W<sub>2</sub>SSe<sub>3</sub> (space group P3m1, No. 156) was studied in GW (G0W0 from PBE) (remark: doubtful), where its theoretical band gap equals 1.25 eV.
Within LDA, GeBi4Te7 (space group P-3m1) (-1.5% uniaxial strain along [1-100]) is found to have a theoretical band gap of 0.40 eV. Experiment gives unstrained GeBi4Te7 (P-3m1) a band gap of 0.21 eV (electrical resistivity).
Within WC, yttrium orthoniobate (YNbO<sub>4</sub>) (space group P-4m2, No. 115) (at 6 GPa) is found to have a theoretical band gap of 1.70 eV. In the lab, YNbO4 (C2/c) at ambient pressure shows a band gap of 4.4 eV (transmittance).
Ti<sub>3</sub>VO<sub>8</sub> (space group Cm, No. 8) ((001) biaxial strain, ε<sub>∥</sub> = -3%, ε<sub>⊥</sub> = 0) was studied in r2SCAN, where its theoretical band gap equals 0.67 eV.
Within PBE, sillimanite (Al2SiO5) (space group Pnma) (+1.5% biaxial strain in the (100) plane) is found to have a theoretical band gap of 4.90 eV. Experimentally, unstrained Al2SiO5 (Pnma) has a band gap of 9.1 eV (single crystal, XPS valence edge plus core-level electron energy loss onset).
Within LDA, Ga<sub>2</sub>AlAs<sub>3</sub> (space group P3m1, No. 156) is found to have a theoretical band gap of 0.78 eV.
InGa3N4 (space group Amm2) (-1.5% biaxial strain in the (010) plane, other dimensions held) was studied in HSE06@PBE, where its theoretical band gap equals 1.88 eV. Experiment gives In0.25Ga0.75N (alloy, wurtzite, P63mc) a band gap of 2.71 eV (film, spectroscopic ellipsometry).
Within GLLB-SC, HCdOCl (space group P6<sub>3</sub>mc, No. 186) (uniaxial strain ε = +1.2% along [11-20]) is found to have a theoretical band gap of 4.72 eV.
Within LAK, In<sub>3</sub>GaAlP<sub>5</sub> (space group Imm2, No. 44) (+3.6% shear, axes [100] and [010]) is found to have a theoretical band gap of 1.97 eV.
CaZn<sub>2</sub>Si<sub>2</sub> (space group P4/nmm, No. 129) was studied in AM05, where its theoretical band gap equals 0.00 eV.
BePdF6 (space group R-3) (-2.4% biaxial strain in the (0001) plane) was studied in r2SCAN, where its theoretical band gap equals 1.85 eV.
Within LDA, CdSCl (space group P2<sub>1</sub>/m, No. 11) is found to have a theoretical band gap of 0.00 eV.
RuVO<sub>4</sub> (space group Cmmm, No. 65) (under biaxial strain of +1% in the (001) plane) was studied in revPBE, where its theoretical band gap equals 0.00 eV.
Within PBE, wurtzite MgO (space group P63mc) is found to have a theoretical band gap of 3.42 eV. In experiments on MgO (rock salt, Fm-3m), the band gap is 7.7 eV.
Within RPBE+U+SOC, cubic cadmium(II) telluride is found to have a theoretical band gap of 0.33 eV. Experimentally, CdTe (F-43m) has a band gap of 1.5 eV (zinc blende).
Within GLLB-SC, BaSrHfTiO<sub>6</sub> (space group Cm, No. 8) (ε = +2% along [001], all other strain components zero) is found to have a theoretical band gap of 4.66 eV.
Within HSE06@PBE, ordered Ba0.5Sr0.5HfO3 (space group No. 123) (-1% biaxial strain in the (001) plane) is found to have a theoretical band gap of 5.36 eV.
W<sub>2</sub>Mo<sub>2</sub>S<sub>3</sub>Se<sub>5</sub> (space group P3m1, No. 156) (at 8 GPa) was studied in LDA, where its theoretical band gap equals 0.20 eV.
BaCaTi<sub>2</sub>O<sub>6</sub> (space group I-42m, No. 121) (under biaxial strain of +3.6% in the (100) plane) was studied in r2SCAN, where its theoretical band gap equals 2.26 eV.
NiBN<sub>2</sub> (space group P-3m1, No. 164) (at 8 GPa) was studied in TPSS, where its theoretical band gap equals 0.00 eV.
Al<sub>2</sub>PSb (space group R3m, No. 160) (at 2 GPa) was studied in r2SCAN, where its theoretical band gap equals 0.77 eV.
Within HSE06@PBE, SnGeSi<sub>2</sub>O<sub>8</sub> (space group Immm, No. 71) is found to have a theoretical band gap of 4.41 eV.
Within PBE0@PBE, NaCl-type rubidium bromide (under biaxial strain of +3% in the (110) plane) is found to have a theoretical band gap of 5.92 eV. As measured, unstrained RbBr (Fm-3m) has a band gap of 7.7 eV (single crystal).
Within PBEsol, barium metasilicate (BaSiO<sub>3</sub>) (space group Amm2, No. 38) ((001) biaxial strain, ε<sub>∥</sub> = +2%, ε<sub>⊥</sub> = 0) is found to have a theoretical band gap of 2.68 eV.
Within LDA, BaVBi2 (space group I4/mmm) is found to have a theoretical band gap of 0.00 eV.
Within r2SCAN+rVV10, Ga5AlN5P (space group Cm) (+1% uniaxial strain along [010], other dimensions held) is found to have a theoretical band gap of 0.29 eV.
iodine(V) oxide (I<sub>2</sub>O<sub>5</sub>) (space group P2<sub>1</sub>/c, No. 14) (under biaxial strain of +3% in the (010) plane) was studied in HSE06@PBE, where its theoretical band gap equals 4.08 eV.
scandium(I) chloride (ScCl) (space group R-3m, No. 166) was studied in PBE+D3(BJ), where its theoretical band gap equals 0.00 eV.
thortveitite-type scandium pyrosilicate was studied in HSEsol, where its theoretical band gap equals 6.26 eV.
Within RPBE, MgGeN2 (space group P21/c) (+1% biaxial strain in the (010) plane) is found to have a theoretical band gap of 2.07 eV. As measured, MgGeN2 (Pna21) has a band gap of 4.28 eV (film, optical transmittance).
Nb<sub>4</sub>FeSi (space group P4/mcc, No. 124) was studied in r2SCAN, where its theoretical band gap equals 0.00 eV.
Within PBEsol, TaVS<sub>5</sub> (space group Pm, No. 6) (at 1 GPa) is found to have a theoretical band gap of 0.00 eV.